In experiments on Zn3P2O8 (phase not stated), the density is 3.83 g/cm³. DFT (PBEsol) gives gamma-Zn3P2O8 (P21/c) a lattice constant a of 5.041 Å, a lattice constant b of 8.446 Å, a lattice constant c of 8.673 Å, a density of 3.999 g/cm³, a mean distance to the nearest neighbour of 1.640 Å and a β of the conventional cell of 119.7 °.
DFT-LDA gives the lead tin hafnium oxide Pb2SnHfO6 (P4/mmm) a hole mass (harmonic mean over directions) of 0.468 m_e.
When MoN (P63mc) is measured, the volume is 10.01 Å³/atom (diffraction). PET-OMat-S (machine-learned potential) predicts that delta3-molybdenum mononitride has a volume of 10.1 Å³ per atom.
When unstrained CdZnSe2 (alloy, F-43m) is measured, the band gap is 2.1 eV (experimental value quoted from Adachi's 2009 compilation). DFT (PBEsol) predicts that the cadmium zinc selenide CdZnSe2 (R3m) (cell parameters taken from CdZnS2) has a calculated band gap of 0.95 eV.
In the lab, C (Fd-3m) at ambient pressure shows a volume of 5.67 Å³/atom (303 K, diffraction). DFT-LDA predicts that C (carbon) (Fd-3m) (12 GPa) has a volume of 5.4 Å³ per atom.
DFT (PBE) gives Rb3As5O9 (P31m) a calculated band gap of 3.05 eV.
PET-MAD-S 1.6 (machine-learned potential) gives KLaAl2Ge2 (Pmm2) a formation energy of -0.43 eV per atom.
DFT (PBEsol) predicts that SnSi4C5 (R3m) (+1.5% biaxial strain in the (10-10) plane, other dimensions held) has a mean distance to the nearest neighbour of 1.923 Å, a shortest distance from C to its first shell of neighbours of 1.872 Å and a longest distance from C to its first shell of neighbours of 2.069 Å.
DFT (PBEsol) predicts that the W-Ti compound W3Ti2 (I4/mmm) has a resistivity times mean free path, ρλ (along c) of 12.11 10⁻¹⁶ Ω m².
rev-vdW-DF2 predicts that H2CoO2 (P-3m1) (+1.6% (0001) biaxial strain) has a net magnetic moment of 0.60 μB per atom.
HSE06@PBE gives a free-standing 2D crystal of Ga2In2Se3Te (+1.5% equibiaxial in-plane strain) (remark: doubtful) an electron affinity of 3.99 eV.
DFT (PBEsol) gives Cu4OS (P-43m) (uniaxial strain ∥ [111]: +2%) (remark: doubtful) a mean electronic relative permittivity of 9.969 and a long-wavelength refractive index (mean over directions) of 3.157.
DFT (PBE) gives the magnesium zinc oxide MgZnO2 (Cm) (+4.5% strain along [010], no Poisson relaxation) a mean electron effective mass of 0.25 electron masses.
HSE06@PBE predicts that a free-standing 2D crystal of MoW2S5Se (+1% uniaxial strain along the shortest lattice vector) has a calculated band gap of 2.23 eV.
SevenNet-l3i5 (machine-learned potential) predicts that Cu4NF (P-43m) has a volume of 12.9 Å³ per atom.
PET-OMAD-S (machine-learned potential) predicts that the strontium magnesium tungsten selenide Sr2MgWSe6 (I4/m) (remark: without LO-TO splitting) has a highest zone-center phonon frequency of 292 cm⁻¹.
PBE+U gives HfSn2GeO8 (Pm) a hole mass (harmonic mean over directions) of 2.485 m_e.
PBE+U predicts that the calcium vanadium ruthenium oxide Ca4V3RuO12 (I4/mmm) has a largest spin moment on one atom of 1.170 μB.
MACE-MPA-0 (machine-learned potential) predicts that PaN (protactinium nitride) (P63mc) has a volume of 18.9 Å³ per atom.
GFN1-xTB (tight binding) predicts that In2AsP (P-4m2) (remark: without LO-TO splitting) has a highest zone-center phonon frequency of 327 cm⁻¹.
DFT (PBEsol) gives GeScInSe4 (I-4m2) (+1% (001) biaxial strain) a density of states within about 0.2 eV of the Fermi level of 0.215 states/eV per atom, an energy relative to the unstrained cell of 2.018 meV/atom and a mean in-plane stress, positive in tension of 1.435 GPa.
DFT (PBEsol) gives Nb8C3N5 (Amm2) (uniaxial strain ∥ [010]: +2.25%) a density of states within about 0.4 eV of the Fermi level of 0.430 states/eV per atom, an energy relative to the unstrained cell of 12.43 meV/atom and a uniaxial stress, positive in tension of 16.31 GPa.
As measured, Cu2CdSnSe4 (I-42m) has a band gap of 0.96 eV. HSE06 hybrid DFT gives stannite copper cadmium tin selenide (I-42m) a calculated band gap of 0.63 eV.
DFT (PBEsol) predicts that GaAl6N7 (R3m) (at 10 GPa) has a change in volume of -4.459 %.
DFT (PBEsol) predicts that a free-standing 2D crystal of lanthanum zirconium bromide LaZrBr2 (+2.4% equibiaxial in-plane strain) has a density of states within about 0.2 eV of the Fermi level of 1.210 states/eV per atom.
PBE+D3(BJ) gives the tantalum tungsten titanium selenide TaW2TiSe8 (Pmm2) a density of states within about 0.4 eV of the Fermi level of 0.506 states/eV per atom.
DFT (PBE) predicts that the mercury fluoride Hg2F (P-3m1) has a density of states within about 0.2 eV of the Fermi level of 0.299 states/eV per atom and a mean Fermi velocity of 8.807 10⁵ m/s.
DFT (PBE) gives the zirconium titanium oxide ZrTi3O8 (Cmmm) (-1.6% (010) biaxial strain) a hole mass (harmonic mean over directions) of 2.918 m_e, an energy relative to the unstrained cell of 11.30 meV/atom and a mean in-plane stress, positive in tension of -9.979 GPa.
PBE+D3(BJ) predicts that CuAu-I-type Ga2AsSb has a volume of 25.9 Å³ per atom.
MACE-MPA-0 (machine-learned potential) gives V4Al2CO (P-3m1) a shear modulus (Hill average) of 107.2 GPa, a Young's modulus (Hill average) of 269.4 GPa, an elastic constant C11 of 299.9 GPa, an elastic constant C12 of 123.2 GPa, an elastic constant C13 of 113.2 GPa and an elastic constant C33 of 364.1 GPa.
DFT (PBE) gives the hafnium tin sulfide HfSn3S8 (R-3m) a formation energy of -0.62 eV per atom.
DFT (PBE) predicts that the zirconium tungsten germanide ZrWGe4 (P2) has a shortest distance from W to its first shell of neighbours of 2.661 Å and a longest distance from W to its first shell of neighbours of 2.935 Å.